Computed values

| formula | symmetry | case | experimental value | functional | remark | result |
|---|---|---|---|---|---|---|
| NiV | Pmma, orthorhombic | - | - | SevenNet-0 (machine-learned potential) | - | volume 11.9 A^3/atom |
| MnVRh2 | P4/mmm | - | - | GGA-PBEsol | not the ground state | magnetic moment per atom 0.77 μ_B/atom |
| Cu₄PtCo₄ | I4/mmm, tetragonal | - | - | MACE-MPA-0 (machine-learned potential) | - | formation energy from the elements 0.07 eV/atom |
| AgPd₃AuNi | P-6m2, hexagonal | - | - | LDA | - | near-Fermi-level density of states (DOS, window half-width ≈ 0.2 eV) 1.571 states/eV per atom; spin polarization ratio near the Fermi energy -53.84 %; maximum site-projected spin moment 0.654 Bohr magnetons |
| C₆H₂₃N₃NiO₇S | P-1, triclinic | - | a = 7.242, b = 8.454, c = 12.23 Å (single crystal, 293 K, single-crystal X-ray diffraction, on the paper's own axes) | rVV10 | - | a-axis lattice constant 7.195 Å; b lattice parameter 8.357 Å; c-axis lattice parameter 12.12 Å; ρ_calc 1.693 g/cc; average distance from each atom to its closest neighbor 1.137 Å |
| MgBeZn2Se4 | I-42m | - | - | MACE-MPA-0 (machine-learned potential) | - | lowest zone-centre optic mode frequency (negative when imaginary) 75.89 1/cm |
| CdAuSc | P4/mmm, tetragonal | - | - | GGA-PBEsol | - | lowest zone-centre optic mode frequency (negative when imaginary) 61.09 1/cm |
| Sc₆TeO₁₂ | R-3, rhombohedral | external pressure of 12 GPa | - | GW (G0W0 from PBE) | - | absorption edge at α = 10 μm⁻¹ 6.884 eV; optical reflectivity at a wavelength of 589 nm 10.87 %; RI at 589 nm 1.984; k (589 nm) 0.000; RI at 193 nm 2.472; k (193 nm) 0.097 |